a (110)-oriented MnAu<sub>4</sub> surface in I4/m (film 9.1 angstroms in thickness) was studied in DFT (LDA), where its workfunction equals 5.08 eV.

A (100) film of TaWGe2Si2 (about 8 Å thick (on the ordered crystal's own axes), with Sn for the outermost Ge) was studied in r2SCAN+SOC, where its workfunction equals 4.66 eV.

A sheet of ScNbSe<sub>6</sub> was studied in MS2 (remark: doubtful), where its workfunction equals 5.57 eV.

a (11-20)-oriented GaAl<sub>2</sub>Sb<sub>3</sub> surface in P3m1 (film 6.5 angstroms in thickness) was studied in DFT-PBEsol, where its workfunction equals 4.81 eV.

Within DFT-PBE, a (001)-oriented rock-salt lanthanum monoselenide surface (film 18.3 angstroms in thickness) is found to have a workfunction of 2.41 eV.

A sheet of vanadium(III) oxide chloride (VOCl) in Pmmn (1 layer thick) was studied in DFT (LDA), where its workfunction equals 5.50 eV.

Within WC, a (11-20)-oriented NiAs-type chromium(II) telluride surface in P6<sub>3</sub>/mmc (film 8.3 angstroms in thickness) is found to have a workfunction of 4.34 eV.

A sheet of C in R-3m (3 layers) was studied in DFT (LDA) (remark: doubtful), where its workfunction equals 4.52 eV. Measurements on C (graphene, P63/mmc) find a work function of 4.6 eV (monolayer).

Within DFT-PBEsol, the (001) surface of MnFeGaAs in P21 (4.7 Å film) is found to have a workfunction of 4.52 eV.

a (010)-oriented RuAl<sub>2</sub>N<sub>3</sub> surface in Pmmn (film 4.2 angstroms in thickness) was studied in DFT-PBE, where its workfunction equals 3.83 eV.

Within optB86b-vdW, a (101)-oriented CaCo<sub>2</sub>Ge<sub>2</sub> surface in I4/mmm (film 3.7 angstroms in thickness) is found to have a workfunction of 4.81 eV.

a (110)-oriented delta-titanium dihydride surface (film 6.2 angstroms in thickness) was studied in DFT-PBEsol, where its workfunction equals 3.21 eV.

a (010)-oriented marcasite-type iron diphosphide surface (film 14.0 angstroms in thickness) was studied in DFT-PBEsol (remark: doubtful), where its workfunction equals 5.21 eV.

The (11-20) surface of PdPtTe2 in R3m (8.0 Å film) was studied in DFT-PBEsol, where its workfunction equals 4.87 eV.

Within DFT (LDA), a (10-10)-oriented ε-tantalum mononitride surface in P-62m (film 16.3 angstroms in thickness) is found to have a workfunction of 4.62 eV. As measured, TaN (phase not stated) has a work function of 4.3 eV (film, approximate, gate metal).

a (0001)-oriented Cu<sub>3</sub>Sn surface in P6<sub>3</sub>/mmc (film 4.3 angstroms in thickness) was studied in DFT-PBE, where its workfunction equals 4.37 eV.